DFT results

* GeSi7 (space group No. 160), Ga_Si (site 6 of 7), site fraction 1/28: LDA (remark: doubtful: it includes the strain energy of another functional's geometry) energy of substitution 0.69 eV
* TaNbO5 (space group No. 10): r2SCAN (remark: doubtful) lattice parameter a 5.579 Å
* ZrSn2(010) surface (space group No. 70), 12.1 Å thick: PBE specific surface energy 1.08 J m-2
* In2PSb (space group No. 160), Pb_In (next to 1 P and 3 Sb), site fraction 1/14: PBE (remark: doubtful) DOS within ~0.4 eV of EF 0.136 states/eV per atom
* hcp titanium(0001) surface, 13.9 Å thick: RPBE calculated energy band gap 0.00 eV [measured: bulk Ti (P63/mmc): band gap 0 eV (a metal, no gap)]
* Ba2ZrNbO6 (space group No. 123), V_Ba^{0}, 30-atom simulation cell: PBE DOS within ~0.4 eV of EF 0.093 states/eV per atom
* SnGe7Si4 (space group P3m1), neutral Ge vacancy (site 2 of 7), 36-atom cell, from the pure elements: SevenNet-0 (machine-learned potential) defect formation enthalpy ΔHf 0.35 eV
* triclinic CaGe2O5: revPBE+D3(BJ) (remark: doubtful: it includes the strain energy of another functional's geometry) E_f -2.11 eV/atom
* Ga3P3H2 (space group No. 160), two-dimensional (2D) nanosheet, 2 layers thick: HSE06 (remark: doubtful) CBM depth below vacuum 1.81 eV
* SrMg2 (space group No. 194), V_Mg^{0} (site 1 of 2), 36-atom cell, Mg-rich growth conditions: AM05 (remark: doubtful: it includes the strain energy of another functional's geometry) defect formation enthalpy ΔHf 0.95 eV
* GaSb (gallium antimonide) (space group No. 119): LDA DOS within ~0.2 eV of EF 0.392 states/eV per atom, average vF 11.90 10⁵ m/s
* W2S3Se (space group Pm), sheet, 2 layers: rev-vdW-DF2 (remark: doubtful) CBM depth below vacuum 4.08 eV
* HfTi2N2O(110) surface (space group No. 107), 4.3 Å thick: PBE DOS within ~0.2 eV of EF 0.507 states/eV per atom
* SnGeSi2O8 (space group Pm), Bi substituting for Sn, 1 in 4: PBEsol (remark: doubtful: the moment doesn't fit the electron count, so bands are partly filled on this k-mesh) total spin moment ms of the cell 0.888 Bohr magnetons, largest on-site spin moment 0.188 Bohr magnetons
* Sc3AlInN5 (space group No. 8): PET-MAD-S 1.6 (machine-learned potential) VRH shear modulus G 139.7 GPa, isotropic Young's modulus in the Voigt–Reuss–Hill (VRH) scheme 340.9 GPa, maximum zone-centre phonon frequency ω_max of the modelled cell 678.5 1/cm
* MnTiI6 (space group No. 146), two-dimensional (2D) nanosheet, 2 layers thick: PBE largest on-site spin moment 4.690 Bohr magnetons
* LaAu(010) surface (space group No. 63), 22.7 Å thick: revPBE specific surface energy 0.85 J m-2
* RbAuI3(010) surface (space group No. 12), 11.8 Å thick: optB88-vdW E_vac − E_VBM 6.04 eV
* In2PN (space group No. 115), V_P^{0}, 32-atom simulation cell: r2SCAN (remark: doubtful) total spin moment ms of the cell 0.928 Bohr magnetons
* NaAuO2 (space group C2/m), (100) surface, 8.9 Å film: LDA E_vac − E_VBM 5.84 eV
* MgLa6In(010) surface (space group No. 8), 5.6 Å thick: PBE specific surface energy 0.79 J m-2
* zinc-blende InP (space group F-43m), (110) surface, 16.8 Å film: PBE E_vac − E_VBM 5.17 eV [measured: ionisation energy 5.69 eV ((110) face, photoelectric threshold)]
* Pb2SnSeTe2 (space group No. 8): r2SCAN mean bond length at the Se site for 6-fold coordination 3.144 Å
* PbSnBr4 (space group No. 12), two-dimensional (2D) nanosheet, 2 layers thick: rev-vdW-DF2 mean nearest-neighbour (NN) spacing 3.021 Å, z_max − z_min of the atomic positions 9.818 Å, average interlayer spacing 6.403 Å